DFT results

Formula  Space group  Case  Functional  Calculated energy gap [eV]  experiment
Al4YCd  No. 71  -  HSE  0.00  -
Cd3MgS4  No. 156  uniaxial [0001] strain of +3%  HSE  2.40  -
HgMg3Te4  No. 6  -  HSE03  1.69  -
Ga2InP3  No. 36  +1.2% isotropic strain within the (100) plane  HSE  1.92  -
TiCs2I6  No. 225  -  HSE  1.95  optical gap 1.02 eV (powder, indirect optical onset)
In2Cu2Sr  No. 139  -  HSE  0.00  -
Ag2HgI4  P-42m  -  LDA (VWN)  0.94  Ag2HgI4 (I-4): band gap 2.45 eV (nanostructure, diffuse reflectance)
Bi2CaBaO4I2  No. 38  -  HSEsol  3.73  -
Sc3GaN4  Cmmm  -  HSE  1.57  -
LiGaO2  I41/amd  -  BLYP  2.52  LiGaO2 (orthorhombic, Pna21): band gap 5.6 eV
Ca3SbBrCl2  No. 123  -  evGW0@PBEsol  3.73  -
AlB4N5  No. 44  -  GGA-PBEsol  3.10  -
Al6GaP4As3  No. 160  -2% isotropic strain within the (11-20) plane  r²SCANh  1.88  -
Zn3AgKO4  No. 8  -  HSE  1.74  -
MgNaRbSe2  No. 119  -  RS-DDH  3.48  -
Mo2W2Se7S  No. 1  -  r²SCAN+D3(BJ)  1.03  -
BiInCsH  No. 156  -  DFT-LDA  0.15  -
ZnLa2Ge  No. 225  -  HISS+SOC  0.00  -
Sr2BaPbTe4  P2/m  -  HSE  2.60  -
Ag2HgSiS2Se2  Fmm2  -  HSE12s  1.17  -
α-GeTe  -  -2.4% isotropic strain within the (10-10) plane  HSE  0.61  unstrained GeTe (distorted rock salt, R3m): band gap 0.6 eV
KCs2AsF6  No. 225  -  DD-RSH-CAM  8.52  -
PbRhCo2Y2  No. 12  -  PBEsol+SOC  0.00  -
CdLi2SiSe2STe  No. 8  +2.4% (001) biaxial strain, out-of-plane dimension fixed  r²SCAN  1.82  -